MACE-MPA-0 (machine-learned potential) run on WMo7Ir5Pt3 (Pm, monoclinic) finished: bulk elastic modulus = 323 GPa
GGA-PBEsol run on GeSi2 (Imma, orthorhombic) finished: bulk elastic modulus = 85 GPa
MACE-MPA-0 (machine-learned potential) run on niobium digermanide (Pnma, orthorhombic) finished: bulk elastic modulus = 163 GPa
MACE-MPA-0 (machine-learned potential) run on Pt6PbSb (P4/mmm) finished: bulk elastic modulus = 186 GPa
PET-MAD-S 1.6 (machine-learned potential) run on TeMoO6 (P4/mmm) finished: bulk elastic modulus = 201 GPa
SevenNet-0 (machine-learned potential) run on CoPtNi2 (P2/m) finished: bulk elastic modulus = 240 GPa
PET-OMat-S (machine-learned potential) run on ZrVN2 (P-6m2, hexagonal) finished: bulk elastic modulus = 252 GPa
vdW-DF-cx run on CuAu-I-type GaAs0.5Sb0.5 finished: bulk elastic modulus = 55 GPa
SevenNet-l3i5 (machine-learned potential) run on Li2VNbS6 (R-3, rhombohedral) finished: bulk elastic modulus = 57 GPa
PET-MAD-S 1.6 (machine-learned potential) run on tantalum nitride (P-6m2, hexagonal), keeping the WN lattice finished: bulk elastic modulus = 351 GPa [measured: TaN (P-6m2): bulk modulus = 369 GPa (powder, synchrotron XRD in a diamond anvil cell to 41 GPa)]
SevenNet-l3i5 (machine-learned potential) run on rock-salt tin monosulfide, keeping the SnSe lattice finished: bulk elastic modulus = 35 GPa [measured: unstrained SnS (gamma): bulk modulus = 86 GPa]
SevenNet-l3i5 (machine-learned potential) run on Nb5C2N3 (R-3m) finished: bulk elastic modulus = 272 GPa